Simulation summary

* hexagonal BBr3 (P6_3/m), pressurized to 2 GPa: PET-OMAD-S+D3(BJ) (machine-learned potential) cell volume per atom 24.1 A^3/atom [measured: BBr3 (P63/m) at ambient pressure: volume 30.65 Å³/atom (diffraction)]